Computed values

MACE-MPA-0 (machine-learned potential) run on tetragonal Ti2Si3C5 (space group I-4m2) finished: shear modulus (Hill average) = 68.93 GPa, Young's modulus (Hill average) = 182.4 GPa, elastic constant C11 = 322.9 GPa, elastic constant C12 = 45.86 GPa, elastic constant C13 = 137.4 GPa, elastic constant C33 = 265.9 GPa
GGA-PBEsol run on MoCu (space group Pmma) finished: density of states within about 0.2 eV of the Fermi level = 0.724 states/eV per atom, mean Fermi velocity = 3.889 10⁵ m/s, Drude plasma energy (mean over directions) = 5.594 eV, resistivity times mean free path, ρλ (mean over directions) = 7.973 10⁻¹⁶ Ω m²
rVV10 run on rhombohedral ordered InSe0.75S0.25 (space group R3m), +0.5% [11-20] uniaxial strain finished: energy relative to the unstrained cell = 0.119 meV/atom, uniaxial stress, positive in tension = 0.245 GPa
DFT-LDA run on tetragonal CoCeGe3 (space group I4mm), +1% [100] uniaxial strain finished: density of states within about 0.2 eV of the Fermi level = 1.428 states/eV per atom, energy relative to the unstrained cell = 0.707 meV/atom, uniaxial stress, positive in tension = 1.614 GPa
GGA-PBEsol run on monoclinic IrRb4O4 (space group C2/m) finished: volume = 21.1 Å³/atom
GGA-PBEsol run on L12 FeNi3 (space group Pm-3m), -3% [110] uniaxial strain finished: lowest optical phonon at the zone centre (negative if imaginary) = 203.5 cm⁻¹
GGA-PBEsol run on rhombohedral ZnMn2Y (space group R3m) (remark: without LO-TO splitting) finished: highest zone-center phonon = 316 cm-1
EV93 run on orthorhombic CuPt2Nb (space group Pmmm) finished: density of states within about 0.2 eV of the Fermi level = 0.542 states/eV per atom, mean Fermi velocity = 5.303 10⁵ m/s
GGA-PBEsol run on rhombohedral ordered AlP0.6As0.4 (space group R3m), ε_biax = +1.2% in the (0001) plane (remark: without LO-TO splitting) finished: highest zone-center phonon = 453 cm-1
r²SCANh run on chalcopyrite silver indium telluride finished: theoretical band gap = 1.08 eV [experiment: band gap = 0.93 eV]
SevenNet-0 (machine-learned potential) run on triclinic RuCa4N4 (space group P-1) finished: formation energy = -0.66 eV/atom
r²SCAN+D3(BJ) run on tetragonal AlGa2InP4 (space group P-42m), using the InGa2AlAs4 cell parameters finished: theoretical band gap = 1.29 eV
HSE06 hybrid DFT run on orthorhombic AlAg4 (space group Cmmm) finished: density of states within about 0.2 eV of the Fermi level = 0.259 states/eV per atom
HSE06 hybrid DFT run on tetragonal GaIn2Sc3 (space group P4/mmm) finished: density of states within about 0.4 eV of the Fermi level = 0.604 states/eV per atom
HSE06 hybrid DFT run on perovskite barium stannate finished: volume = 14.0 Å³/atom [experiment: volume = 13.87 Å³/atom (diffraction)]
r²SCAN+D3(BJ) run on monoclinic ZrHfS3Te (space group Cm), ε_biax = +1.5% in the (100) plane finished: lowest optical phonon at the zone centre (negative if imaginary) = 62.42 cm⁻¹
GGA-PBEsol run on PtZnGe4N4 (space group P42/mcm) finished: volume = 31.2 Å³/atom
HSE06 hybrid DFT run on tetragonal PbSn4 (space group I4/m) finished: elastic constant C11 = 66.53 GPa, elastic constant C12 = 33.52 GPa, elastic constant C13 = 53.25 GPa, elastic constant C33 = 43.11 GPa, elastic constant C44 = 23.01 GPa
GGA-PBEsol run on monoclinic SnPb2MgTeS3 (space group Pm) finished: transverse speed of sound in a polycrystal = 1.855 km/s, elastic Debye temperature = 209.4 K
HSE06 hybrid DFT run on rock-salt YN (space group Fm-3m), +0.5% biaxial strain in the (001) plane finished: theoretical smallest direct gap = 1.542 eV, energy relative to the unstrained cell = 0.840 meV/atom, mean in-plane stress, positive in tension = 1.827 GPa [experiment: unstrained YN (Fm-3m): smallest direct gap = 1.45 eV (powder, optical absorption edge)]
vdW-DF2 run on cubic Li6AsO5I (space group F-43m) (remark: without LO-TO splitting) finished: highest zone-center phonon = 721 cm-1
HSE06 hybrid DFT run on orthorhombic AgTi (space group Pmma) finished: volume = 17.4 Å³/atom [experiment: AgTi (P4/mmm): volume = 17.17 Å³/atom (diffraction)]
optPBE-vdW run on rhombohedral SnLa2MgO6 (space group R-3), +2.4% [0001] uniaxial strain finished: energy relative to the unstrained cell = 4.200 meV/atom, uniaxial stress, positive in tension = 4.370 GPa
r2SCAN meta-GGA run on tetragonal K2GeF2Cl4 (space group I4/mmm) (remark: doubtful) finished: hole mass (harmonic mean over directions) = 1.335 m_e